Computed values

Gd3ZrO5N (space group Cmc2_1, #36) was studied in DFT-HSE06, where its largest atomic magnetic moment equals 6.87 Bohr magnetons, its net magnetization equals 0.00 T and its E(lowest non-FM order) − E(FM) equals -3 meV per magnetic atom.

Within r2SCAN+rVV10, Pt8Cu3Ag5 (space group R-3m, #166) is found to have a formation energy of -0.1 eV atom⁻¹.

Within RPBE, the (100) surface plane of Hf3As3Te (space group I-43m, #217) is found to have an E_ads of CO (RPBE) of -0.70 eV.

Within DFT-r2SCAN, the (301) surface plane of MgNi4As2 (space group P4_2/mnm, #136) (non-spin-polarized) is found to have a work function φ of 4.2 eV.

Within DFT-r2SCAN, Cs2KYH6 (space group P4/mmm, #123) is found to have a net magnetization of 0.0 Bohr magnetons per atom.

Within r2SCAN+rVV10, LiAgSiS3 (space group P2_1/c, #14) is found to have a formation energy of -0.8 eV atom⁻¹.

SrCaBN2Cl (space group Pnma) was studied in DFT-r2SCAN, where its theoretical density equals 3.28 g/cm³, its energy above the convex hull of competing phases equals 107 meV atom⁻¹ and its cohesive energy equals 5.12 eV atom⁻¹.

K2Li2SrNiAs2S2 (space group Pmma, #51) was studied in DFT-r2SCAN, where its cell volume per atom equals 22 Å^3/atom.

Within r2SCAN+rVV10, RbAcS2 (space group R-3m, #166) is found to have a theoretical density of 4.81 g/cm³, an energy above the convex hull of competing phases of -126 meV atom⁻¹ and a cohesive energy of 4.89 eV atom⁻¹.

Within DFT-r2SCAN, an interstitial H atom in La4Os12Ir3As49 (space group R-3, #148) is found to have a binding energy for single-H insertion of -1.27 eV and a change in cell volume induced by one extra hydrogen atom of 4.6 Å³.

Within DFT-r2SCAN, Ca5O4Te (space group P2_1/m, #11) is found to have a hole self-trapping energy of 0.46 eV and a self-trapped hole level depth of 1.30 eV.

1T'-TaTe2 was studied in r2SCAN+D4, where its weighted surface energy of the Wulff shape equals 0.31 J/m2, its relative area of the most exposed facet family in the Wulff construction equals 50 %, its equilibrium crystal shape (ECS) flatness equals 2.53, its elongation of the crystal's equilibrium form equals 1.04, its equilibrium morphology sphericity equals 0.77 and its formation energy of a 5 nm nanoparticle equals -0.350 eV atom⁻¹.

LaZr4Ru3Sn (space group P4/nmm, #129) was studied in DFT-r2SCAN (remark: the magnetic order is undecided), where its net magnetization equals 0.0 Bohr magnetons per atom.

The (001) surface plane of La7In3O2 (space group I4/mmm, #139) was studied in DFT-r2SCAN (remark: on (001), next to In and La), where its r2SCAN activation energy for dissociation of adsorbed N2 equals 0.49 eV and its E_ads(dissociated N2, adjacent fragments, r2SCAN) equals -1.68 eV.

Within DFT-r2SCAN, Co3Ni2AuTe2 (space group P3m1) is found to have a formation energy of 0.1 eV atom⁻¹.

Within DFT-r2SCAN, Ba3TeO6 (space group P21/c) is found to have a cell volume per atom of 17 Å^3/atom.

Within DFT-r2SCAN, pyrochlore Tl2Ru2O7 is found to have a shear modulus μ of 82 GPa and a Young's modulus E of 212 GPa.

Within DFT-HSE06, Ca2HfTiO6 (space group R-3, #148) is found to have a calculated lowest direct bandgap of 5.32 eV and a calculated E_g (with SOC) of 5.31 eV.

The (01-12) surface plane of CuAl31As31I (space group R3m, #160) was studied in DFT-r2SCAN, where its surface energy per unit area equals 0.8 J/m2.

Cu6TeS2 (space group Fd-3m, #227) was studied in r2SCAN+rVV10, where its net magnetization equals 0.0 Bohr magnetons per atom.

Within DFT-r2SCAN, Ni6AuGe (space group P4/mmm, #123) is found to have a formation energy of 0.0 eV atom⁻¹.

Within r2SCAN+rVV10, β-TeO2 (space group Pbca, #61) is found to have a formation energy of -1.1 eV atom⁻¹. As measured, it has a formation enthalpy of -325.3 kJ/mol (tellurite, orthorhombic, 298 K).

Within DFT-r2SCAN, CoPdSn2Te2 (space group P2_1/c, #14) is found to have a theoretical density of 8.23 g/cm³, an energy above the convex hull of competing phases of 66 meV atom⁻¹, a cohesive energy of 3.57 eV atom⁻¹ and a total density of states (TDOS) at E_F of 0.31 per eV per atom.

Mn4Al5Sn (space group P4/nmm) was studied in DFT-r2SCAN, where its net magnetization equals 0.0 Bohr magnetons per atom.

The (100) surface of Nb4CN2 (space group I4/mmm) was studied in the study of adsorption in HSE06 (starting from r2SCAN's structures), where its HSE06 adsorption energy of H equals -0.68 eV, its HSE06 adsorption energy of N equals -2.13 eV and its HSE06 adsorption energy difference ΔE_H* − ΔE_N* equals 1.45 eV.

Within DFT-r2SCAN, KNa11Rh6F36 (space group P321, #150) (remark: the magnetic order is undecided) is found to have a largest atomic magnetic moment of 0.58 Bohr magnetons, a net magnetization of 0.00 T and an E(lowest non-FM order) − E(FM) of -1 meV per magnetic atom.

Within DFT-HSE06, DyVO4 (space group I4_1/amd, #141) (remark: 4f levels left out) is found to have a calculated lowest direct bandgap of 4.49 eV. In the lab, DyVO4 (I41/amd) shows a band gap of 3.65 eV (powder, diffuse reflectance).

Within r2SCAN+rVV10, a neutral vacant Zn site in Ba2ZnSe3 (space group Pnma, #62) is found to have a vacancy-induced change in total magnetic moment of 0.00 Bohr magnetons.

MnCo10Ga4Al5 (space group I4/m, #87) was studied in DFT-r2SCAN, where its shear modulus μ equals 109 GPa and its Young's modulus E equals 271 GPa.

Within the study of adsorption in HSE06+D4 (starting from r2SCAN's structures), the (100) surface plane of BeZnSi2As4 (space group I-4, #82) (slab: large) is found to have an energy of adsorption of CO from the D4-corrected HSE06 hybrid functional of -0.84 eV.

Within r2SCAN+rVV10, InGa3Te4 (space group P21/c) is found to have a cell volume per atom of 32 Å^3/atom.

Cd14SiTe16 (space group I-42m) was studied in r2SCAN+rVV10, where its theoretical density equals 5.70 g/cm³, its energy above the convex hull of competing phases equals 40 meV atom⁻¹ and its cohesive energy equals 2.48 eV atom⁻¹.